Formula, Symmetry, Functional, Volume [Å³/atom], experiment
NaAgClBr, R3m, PET-OMAD-S (machine-learned potential), 22.7, -
TiSiO4, I41md, rigid-ion Morse (force field), 9.4, -
TiVO4, Pmn21, GGA-PBE, 10.4, -
SiC3, P-4m2, PET-OMAD-S (machine-learned potential), 7.9, -
CaCr2O4 spinel, -, GGA-PBEsol, 11.5, CaCr2O4 (Pmmn): volume = 11.79 Å³/atom (diffraction)
rock-salt CsCl, Fm-3m, CHGNet 0.3.0 (machine-learned potential), 45.1, volume = 43.24 Å³/atom (diffraction)
FeAl2F9, P-3m1, GGA-PBE, 13.0, -
cubic HgTe, F-43m, LAK, 38.0, volume = 33.70 Å³/atom (diffraction)